Calculated properties

[mBEEF] AgPt (110) surface (space group P4/nmm, #129), 3.9-Å-thick slab: electron work function = 5.18 eV
[GGA-PBEsol] Sc2In3GaN6 (space group C2/m), (100) surface, 14.4 Å film: surface energy γ = 1.88 J/m²
[LDA] corundum-type Ti2O3 (space group R-3c, #167): electronic DOS in a window of about ±0.4 eV centered on the Fermi energy = 0.563 states/eV per atom
[HSE] ordered Sr1.5Ca0.5Zn (110) surface (space group P4mm, #99), 5.4-Å-thick slab: calculated energy band gap = 0.00 eV
[HSE] Cd2ZnSe3 (space group Imm2), Au substituting for Cd, 1 in 10: calculated largest spacing between adjacent energy levels near the Fermi level = 1.280 eV, calculated energy separation between the highest filled and lowest empty states = 0.000 eV; vs measured: undoped Cd2ZnSe3 (alloy, P63mc): band gap 1.99 eV (295 K, photoluminescence)
[PET-OMat-S (machine-learned potential)] MoK2OF5 (space group I4mm, #107): volume per atom = 18.2 A^3/atom
[r²SCAN] Ga2Mg3Ba (110) surface (space group C2/m, #12), 8.8-Å-thick slab: calculated energy band gap = 0.00 eV
[vdW-DF3-opt1] AlCuBaSi2 (100) surface (space group I-4m2, #119), 8.7-Å-thick slab (remark: doubtful: it includes the strain energy of another functional's geometry): surface energy γ = 0.96 J/m²
[GGA-PBEsol] ordered ZnSe0.5Te0.5 (010) surface (space group Cm, #8), 4.1-Å-thick slab: surface energy γ = 0.29 J/m²
[r²SCAN] GaCo2Fe (space group P4/mmm, #123), neutral Co_Fe, 32-atom supercell, referenced to the pure elements: defect formation energy = 0.33 eV
[LDA] ordered Mg0.2Zn0.8 (space group C2/m, #12) (remark: doubtful): electronic DOS in a window of about ±0.4 eV centered on the Fermi energy = 0.300 states/eV per atom
[GGA-PBEsol] CeSrN2 (space group R-3m, #166), neutral H_i, 28-atom supercell: maximum atomic displacement in the host lattice = 0.166 Å
[GGA-PBEsol] monoclinic Gd2O3 (space group C2/m, #12), Ba_Gd (site 2 of 3), substituted fraction x = 1/12: total magnetization of the cell = 76 μ_B, maximum local spin moment = 6.845 μ_B
[HSE] NiPdRu2Si4 (space group Pm, #6): electronic DOS in a window of about ±0.4 eV centered on the Fermi energy = 0.184 states/eV per atom
[HSE] Pt4Rh4Mo (100) surface (space group I4/mmm, #139), 8.2-Å-thick slab: electronic DOS in a window of about ±0.2 eV centered on the Fermi energy = 0.818 states/eV per atom
[GGA-PBEsol] ZnPtSr (10-10) surface (space group P-62m, #189), 6.3-Å-thick slab: electronic DOS in a window of about ±0.2 eV centered on the Fermi energy = 0.331 states/eV per atom